First-principles data

alpha-magnesium dihydride [P42/mnm] | PBE | formation energy -0.2 eV per atom [expt.: formation enthalpy -74 kJ/mol (298 K)]
TmIrPd8 [P4/m] | r2SCAN | formation energy -0.3 eV per atom
FeCl3 (iron trichloride) [C2/c] | r2SCAN+U+rVV10 | largest local moment 3.89 μ_B | μ_0M_s 0.00 T | E(lowest non-FM order) − E(FM) -11.7 meV per magnetic atom [expt.: FeCl3 (R-3): ordered moment 4.3 μB (for Fe, 4.2 K, neutron diffraction)]
Cd2Co3O8 [C2/m] | r2SCAN | largest local moment 0.77 μ_B | μ_0M_s 0.00 T | E(lowest non-FM order) − E(FM) -3.3 meV per magnetic atom
Ba2MgUO6 [Fm-3m] | r2SCAN | mass per unit volume 7.12 g cm⁻³ | energy relative to competing phases -18 meV atom⁻¹ | cohesion energy 6.14 eV per atom
Cd2B2O5 (cadmium pyroborate) [P-1] | PBE | computed band gap 2.5 eV
SrMnO4 [P21/c] | r2SCAN+U (remark: the magnetic order is undecided) | largest local moment 0.85 μ_B | μ_0M_s 0.14 T | E(lowest non-FM order) − E(FM) 0.8 meV per magnetic atom
BaLa2PtO5 [P4/mbm] | r2SCAN | mass per unit volume 8.08 g cm⁻³ | energy relative to competing phases -42 meV atom⁻¹ | cohesion energy 6.21 eV per atom
Lu3Ni2PdIn3 [P-62m] | r2SCAN | formation energy -0.6 eV per atom
CuZn2GaTe4 [I-42m] | HSE06 | net magnetization 0.0 μB per atom
V2WO6 [P-31m] | r2SCAN | bulk modulus B 262 GPa
NiCr2Te4 [C2/m] | PBE | largest local moment 2.94 μ_B | μ_0M_s 0.00 T | magnitude of the spin polarisation P at the Fermi energy 0.0 % | E(lowest non-FM order) − E(FM) -13 meV per magnetic atom
Ca2NbN2 [R3m] | r2SCAN+rVV10 | mass per unit volume 4.19 g cm⁻³ | energy relative to competing phases 65 meV atom⁻¹ | cohesion energy 5.28 eV per atom | Fermi-level density of states 0.23 per eV per atom
LiMgFeH7 [Pmn21] | r2SCAN | mass per unit volume 2.28 g cm⁻³ | energy relative to competing phases 37 meV atom⁻¹ | cohesion energy 2.65 eV per atom
CuMg2AlSe4 [Pmn21] | r2SCAN | mass per unit volume 3.95 g cm⁻³ | energy relative to competing phases 16 meV atom⁻¹ | cohesion energy 3.72 eV per atom
Ba2MnO2(CO3) [Pmc21] | r2SCAN | mass per unit volume 5.26 g cm⁻³ | energy relative to competing phases 85 meV atom⁻¹ | cohesion energy 5.62 eV per atom
SrMg2N2 [P-3m1] | AFQMC on cohesion (with the RPA's size correction) | E_coh (AFQMC) 3.77 eV per atom | relative correlation contribution to the cohesive energy 48 %
NaBC [P-6m2] | HSE06 | computed min. direct gap 1.81 eV
SrCu2GeSe4 [Ama2] | r2SCAN | net magnetization 0.0 μB per atom
KSiBO4 [R3] | r2SCAN | mass per unit volume 2.77 g cm⁻³ | energy relative to competing phases 38 meV atom⁻¹ | cohesion energy 6.00 eV per atom
RbScSiO4 [P63] | r2SCAN | cell volume per atom 17 Å³/atom
HgSc2Se4 [Fd-3m] | r2SCAN+rVV10 | modulus of rigidity 19 GPa | E 53 GPa
RbMoS2 [P-1] | r2SCAN+rVV10 | formation energy -1.0 eV per atom
Ca6Mg14Ni9 [Fm-3m] | the learned potential PET-OMATPES, at its own relaxed structure and not DFT's | mean atomic volume of the MLFF-optimized structure 19.63 Å³/atom | ML-potential energy of formation for structures optimised with the same potential -0.052 eV per atom | energy relative to competing phases from a machine-learning potential at its own optimized geometries 85 meV atom⁻¹
Li4MnGaAs3 [Pmmn] | r2SCAN+rVV10 | formation energy -0.7 eV per atom
LaCuSe2 [P21/c] | r2SCAN+D4 | formation energy -1.5 eV per atom
CaAu7Si2 [Cmmm] | r2SCAN | mass per unit volume 13.45 g cm⁻³ | energy relative to competing phases 0 meV atom⁻¹ | cohesion energy 3.83 eV per atom | Fermi-level density of states 0.24 per eV per atom
LiCoTiBr6 [C2] | r2SCAN+U (remark: the magnetic order is undecided) | largest local moment 2.67 μ_B | μ_0M_s 0.00 T | E(lowest non-FM order) − E(FM) -3 meV per magnetic atom
TlRh5S8 [C2/m] | HSE06 | computed min. direct gap 1.20 eV
GdNi [Pm-3m] | r2SCAN (remark: the magnetic order is undecided) | net magnetization 0.0 μB per atom [expt.: GdNi (Cmcm): saturation moment per atom 3.7 μB (bulk magnetization)]
CuAu3S2 [C2/c] | r2SCAN | cell volume per atom 23 Å³/atom
La3Re5Si7 [Pmm2] | r2SCAN | cell volume per atom 19 Å³/atom